Simulation summary

Within DFT (r2SCAN), Cr₄₇C₄₈Sb in #189 is found to have a net magnetization of 0.00 μB/atom.
CaCu₃Ga₂Sb₂O₁₂ in #201 was studied in DFT (r2SCAN), where its net magnetization equals 0.15 μB/atom.
Within r2SCAN+rVV10, Ba₃NiO₄ in #167 (remark: the magnetic order is undecided) is found to have a net magnetization of 0.25 μB/atom.
Within DFT (r2SCAN), Ti4RuHg in P4/mmm (remark: the magnetic order is undecided) is found to have a net magnetization of 0.00 μB/atom.
Within r2SCAN+U, KLaCr₂O₈ in #14 is found to have a net magnetization of 0.00 μB/atom.
Ca2Co2I in P63/mmc was studied in DFT (r2SCAN) (remark: the magnetic order is undecided), where its net magnetization equals 0.00 μB/atom.
RuTlSn₄ in #63 was studied in r2SCAN+rVV10, where its net magnetization equals 0.00 μB/atom.
Within DFT (r2SCAN), LuPd₂Cu in #62 is found to have a net magnetization of 0.00 μB/atom.
LiCuIn₂Te₄ in #82 was studied in DFT (r2SCAN), where its net magnetization equals 0.00 μB/atom.
Within r2SCAN+rVV10, MgV2Ru3 in P-3m1 is found to have a net magnetization of 0.00 μB/atom.
Within DFT (r2SCAN), Ce3GeTe2 in C2/m (remark: the magnetic order is undecided) is found to have a net magnetization of 0.19 μB/atom.
CuTaO3 in C2/m was studied in DFT (r2SCAN), where its net magnetization equals 0.00 μB/atom.
Within r2SCANh, Sr₁₆Ge₇RuO₃₂ in #1 is found to have a net magnetization of 0.00 μB/atom.
Cs2Mn2C12O12·2H2O in P21/c was studied in DFT (r2SCAN), where its net magnetization equals 0.00 μB/atom.
Within DFT (r2SCAN), ZrW₁₅C₁₆ in #42 is found to have a net magnetization of 0.00 μB/atom.
HfNiAs in #62 was studied in DFT (r2SCAN), where its net magnetization equals 0.00 μB/atom.
pyrochlore Lu2V2O7 in Fd-3m was studied in DFT (r2SCAN), where its net magnetization equals 0.18 μB/atom. In experiments on Lu2V2O7 (Fd-3m), the net moment is 0.176 μB/atom (at 5 K, by magnetisation measurements, on a polycrystal).
ThNiSi₂ in #63 was studied in DFT (r2SCAN), where its net magnetization equals 0.00 μB/atom.
Within DFT (r2SCAN), ScFe₄P₂ in #136 is found to have a net magnetization of 1.43 μB/atom.
Mg₃Ga₂Se₆ in #146 was studied in DFT (r2SCAN), where its net magnetization equals 0.00 μB/atom.
Within hybrid DFT (HSE06), LiTl3Mo2O8 in P63mc is found to have a net magnetization of 0.00 μB/atom.
TiWNi₆ in #187 was studied in DFT (r2SCAN), where its net magnetization equals 0.00 μB/atom.
BaCa7F16 in Fm-3m was studied in DFT (r2SCAN), where its net magnetization equals 0.00 μB/atom.
Fe₅Pd in #65 was studied in DFT (r2SCAN), where its net magnetization equals 2.43 μB/atom.
Within HSE06+D3, Bi(SO4)F3 in P212121 is found to have a net magnetization of 0.00 μB/atom.
Within DFT (r2SCAN), CdAl2 in P-3m1 is found to have a net magnetization of 0.00 μB/atom.
SmGaTe₂ in #11 was studied in HSE06+D3 (remark: 4f moments left out), where its net magnetization equals 0.00 μB/atom.
Within HSEsol, K₈Ag₈Bi₇AlCl₄₀ in #2 is found to have a net magnetization of 0.00 μB/atom.
chalcopyrite CdSiAs2 in I-42d was studied in r2SCAN+rVV10, where its net magnetization equals 0.00 μB/atom.
lanthanum stannate (La₂Sn₂O₇) in #227 was studied in HSEsol, where its net magnetization equals 0.00 μB/atom.
AgZnGaS3 in I-42d was studied in DFT (r2SCAN), where its net magnetization equals 0.00 μB/atom.
Rb4SiTe4 in P42/nmc was studied in r2SCAN+rVV10, where its net magnetization equals 0.00 μB/atom.